Calculated properties

With PBEsol, we obtain for HfSnO4 in P-4m2 a volume of 11.2 Å³/atom. Calculations on C1 Nb1 in P6₃/mmc with PET-OMAD-S (machine-learned potential) yield a volume of 11.4 Å³/atom. When C1 Nb1 (Fm-3m) is measured, the volume is 11.16 Å³/atom (diffraction). Calculations on Mg2TiO4 in P4122 (-1.5% biaxial strain in the (001) plane) with PBE yield a hole mass (harmonic mean over directions) of 1.918 m_e. With LDA, we obtain for Co1 Ir1 Ni1 Ta1 in Pmmm a computed band gap of 0.00 eV. With PBE, we obtain for SiC3 in P-4m2 a shear modulus (Hill average) of 260.1 GPa, a Young's modulus (Hill average) of 593.5 GPa, an elastic constant C11 of 630.0 GPa, an elastic constant C12 of 21.69 GPa and an elastic constant C13 of 132.2 GPa. Calculations on Lu4 O4 Se4 Zr1 in C2/m with PBE yield a mean distance from the Zr site to its 2 nearest neighbours of 2.079 Å. Calculations on low quartz (SiO₂) with PBE0@PBE yield a computed smallest direct gap of 8.869 eV. Measurements on SiO2 (P42/mnm) find an optical gap of 8.75 eV (single crystal, 290 K, optical absorption threshold). Calculations on Co1 Li1 Mo2 O8 in C2/c with PBE+U yield a net magnetic moment of 0.00 μB/atom. With r2SCAN, we obtain for Al3 Pd3 Sc2 in P4̄m2 (+2.25% biaxial (001) strain at constant perpendicular cell length) a density of states within about 0.2 eV of the Fermi level of 0.730 states/eV per atom, an energy relative to the unstrained cell of 13.07 meV/atom and a mean in-plane stress, positive in tension of 5.292 GPa. Calculations on Bi1 Ge2 S5 V1 in P3m1 (at 3 GPa) with HSEsol yield a largest spin moment on one atom of 1.824 μB. With LAK, we obtain for Mg1 Sc7 in P6̄m2 ((0001) in-plane biaxial strain of +1.2%) a density of states within about 0.2 eV of the Fermi level of 1.737 states/eV per atom. Calculations on Fe1 S2 Se2 Ti2 in C2/m (at 5 GPa) with r2SCAN+rVV10 yield a density of states within about 0.2 eV of the Fermi level of 0.487 states/eV per atom. Calculations on C1 Si1 in P3m1 with MACE-MPA-0 (machine-learned potential) (remark: doubtful: it relaxed to a cell whose proportions differ from the given one's by over 8%) yield a volume of 10.3 Å³/atom. In experiments on C1 Si1 (R3m), the volume is 10.33 Å³/atom (diffraction). With PET-MAD-S 1.6 (machine-learned potential), we obtain for ordered Sn₀.₅Ge₀.₅O₂ in P2₁/c a volume of 9.8 Å³/atom. Calculations on Zn2PBr in R3m with LDA yield an elastic constant C44 of 7.79 GPa. Calculations on Ir2 Mo1 Si2 Zr1 in Pmc2₁ (at 4 GPa) with CHGNet 0.3.0 (machine-learned potential) yield a volume of 15.0 Å³/atom.